Task: estimate the DFT (PBEsol) result for Ga4Al4P5As3 (Pmm2) (at 2 GPa).
Answer: median photon energy hν for optical transitions 4.360 eV

Task: estimate the hybrid DFT (HSE06) result for HfCo2P2 (P-3m1, #164).
Answer: computed E_g 0.00 eV

Q: What does hybrid DFT (HSE06) give for Sm2FeGe4 (Amm2)?
A: The near-Fermi-level density of states (DOS, window half-width ≈ 0.2 eV) is 0.507 states/eV per atom, the near-E_F spin polarization is 36.68 % and the maximum spin magnetic moment on a single atom is 5.395 μB.

Q: What does DFT (PBEsol) give for Cd2HgSSe2 (P-3m1) (remark: without LO-TO splitting)?
A: The highest optical phonon frequency at Γ is 215 cm⁻¹.

Task: estimate the MACE-MPA-0 (machine-learned potential) result for GaAl4N2As3 (I-4m2, #119) (remark: doubtful: it relaxed to a cell whose proportions differ from the given one's by over 8%).
Answer: bulk elastic modulus 95 GPa

Task: estimate the hybrid DFT (HSE06) result for TiNbRu2Co2 (Imm2, #44) (+2.25% biaxial strain in the (010) plane).
Answer: computed E_g 0.00 eV

Task: estimate the PET-OMAD-S (machine-learned potential) result for Y2Mn2Ga2B (C2/m, #12) (+1% biaxial strain in the (100) plane).
Answer: energy difference ΔE with respect to the unstrained lattice 1.870 meV/atom and avg. in-plane stress (+ = tension) 1.708 GPa

Q: What does PBE0 give for ordered Ba0.5Sr0.5TlI3 (R3, #146) (+4.5% uniaxial strain along [0001], other dimensions held)?
A: The photon energy at which the absorption coefficient reaches 10 μm⁻¹ is 5.206 eV, the optical reflectivity at a wavelength of 589 nm is 9.539 %, the index of refraction n for 589 nm light is 1.894, the imaginary part of the refractive index at 589 nm is 0.000, the index of refraction n for 193 nm light is 2.204 and the imaginary part of the refractive index at 193 nm is 1.414.

Task: estimate the DFT (r2SCAN) result for Ru2NiAl (Fm-3m, #225) (+1% biaxial strain in the (001) plane).
Answer: ρ 9.322 g/cm3, average nearest-neighbor distance ⟨d_NN⟩ 2.554 angstrom, minimum distance from Ni to its nearest neighbors 2.554 angstrom, distance from nickel to the furthest atom in its first coordination sphere 2.554 angstrom and out-of-plane strain ε_⊥ for the (001) orientation -1.247 %

Task: estimate the DFT (r2SCAN) result for Y2ScInO6 (R-3, #148) (remark: doubtful).
Answer: directionally averaged hole effective mass (harmonic mean) 1.443 m0

Task: estimate the DFT (r2SCAN) result for Pd4Cd3Al (I4/mmm, #139) (remark: doubtful).
Answer: bulk elastic modulus 121 GPa

Q: What does HSE06+BSE give for MgAl2O4 spinel (-0.75% uniaxial strain along [111])?
A: The optical reflectivity at a wavelength of 589 nm is 7.786 % and the index of refraction n for 589 nm light is 1.774.
In the lab, unstrained MgAl2O4 (spinel, Fd-3m) shows a refractive index of 1.723 (at 589 nm, synthetic).

Task: estimate the MS0 result for Pd2Co3Ni2 (R3m).
Answer: near-Fermi-level density of states (DOS, window half-width ≈ 0.2 eV) 0.791 states/eV per atom, near-E_F spin polarization -55.83 % and maximum spin magnetic moment on a single atom 1.942 μB

Task: estimate the DFT (PBEsol) result for KRuO3 (P2_1/c, #14).
Answer: mean atomic volume 19.6 Å^3/atom

Task: estimate the hybrid DFT (HSE06) result for BaSnV2O8 (P-3m1, #164).
Answer: computed direct band gap 4.931 eV

Task: estimate the rVV10 result for Co3CuAg4 (P3m1, #156).
Answer: mean atomic volume 14.9 Å^3/atom

Q: What does r2SCAN+SOC give for δ-WC (-2.4% uniaxial strain along [1-100])?
A: The computed E_g is 0.00 eV.
Experiment gives unstrained WC (P-6m2) a band gap of 0 eV (a metal, no gap).

Task: estimate the DFT (PBEsol) result for Si3ZrO8 (P-42m).
Answer: formation energy -2.70 eV atom⁻¹

Task: estimate the PET-OMat-S (machine-learned potential) result for RbKCuP (P2_1/m, #11).
Answer: Voigt–Reuss–Hill shear modulus 10.61 GPa, Young's modulus E in the Hill approximation 27.12 GPa, Voigt-Reuss-Hill Poisson ratio ν_VRH 0.278, longitudinal sound speed in the polycrystalline material 3.286 km/s, transverse elastic wave velocity in the polycrystal 1.821 km/s and θ_D^el 197.9 K

Q: What does DFT (PBEsol) give for ordered Ga0.5Al0.5BP2 (P3m1, #156) (remark: doubtful: the gap is so narrow that the bands may be inverted)?
A: The electron effective mass is 0.40 m0.

Task: estimate the AK13 result for AgSc2AlO5 (P3m1, #156) (remark: doubtful).
Answer: average high-frequency dielectric constant 4.399 and long-wavelength refractive index n_∞ averaged over polarisation directions 2.097

Task: estimate the SCAN+rVV10 result for Ni5GaP (P4/mmm, #123) (-0.8% biaxial strain in the (100) plane).
Answer: computed E_g 0.00 eV

Q: What does hybrid DFT (HSE06) give for BaAg2SiO3Se (Cmm2, #35) (+2% biaxial strain in the (100) plane) (remark: doubtful)?
A: The directionally averaged hole effective mass (harmonic mean) is 1.097 m0.

Q: What does DFT (PBEsol) give for ZrMo2SiC4 (P3m1, #156) (+0.5% biaxial strain in the (11-20) plane)?
A: The computed E_g is 0.00 eV.

Q: What does rSCAN give for ordered Hf0.5Ti0.5GeO4 (I-4, #82) (-1.6% biaxial strain in the (001) plane)?
A: The energy difference ΔE with respect to the unstrained lattice is 8.967 meV/atom and the avg. in-plane stress (+ = tension) is -8.862 GPa.

Task: estimate the PBEsol+SOC result for Ti2FeIr2PdAl2 (P-4m2, #115).
Answer: near-Fermi-level density of states (DOS, window half-width ≈ 0.2 eV) 0.480 states/eV per atom, maximum spin magnetic moment on a single atom 0.714 μB and magnitude of the largest atomic orbital magnetic moment 0.003 μB

Task: estimate the MS1 result for ZrPo (P6_3/mmc, #194) (+0.5% uniaxial strain along [1-100]).
Answer: near-Fermi-level density of states (DOS, window half-width ≈ 0.2 eV) 0.308 states/eV per atom, energy difference ΔE with respect to the unstrained lattice 0.153 meV/atom and σ (uniaxial, tension positive) 0.421 GPa

Q: What does DFT (PBEsol) give for Y4SnPTe2 (Imma) (C2/m order with 46% unlike pairs)?
A: The formation energy is -1.36 eV atom⁻¹.

Task: estimate the LAK result for L12-ordered Fe3Pt (+1% biaxial strain in the (111) plane, other dimensions held).
Answer: net magnetization 2.37 Bohr magnetons per atom
Experimentally, unstrained Fe0.75Pt0.25 (Pm-3m) has a saturation moment per atom of 2.15 μB.

Task: estimate the MACE-MPA-0 (machine-learned potential) result for SnSi3O8 (Immm) (-2.25% uniaxial strain along [100]).
Answer: energy difference ΔE with respect to the unstrained lattice 7.134 meV/atom and σ (uniaxial, tension positive) -11.14 GPa

Q: What does r2SCAN+D3(BJ) give for ordered Hf0.5Zr0.5I2Cl (C2, #5) (-2% biaxial strain in the (001) plane)?
A: The energy difference ΔE with respect to the unstrained lattice is 2.525 meV/atom and the avg. in-plane stress (+ = tension) is -0.490 GPa.

Task: estimate the rev-vdW-DF2 result for VSn3S2Se6 (P2/m, #10).
Answer: formation energy -0.42 eV atom⁻¹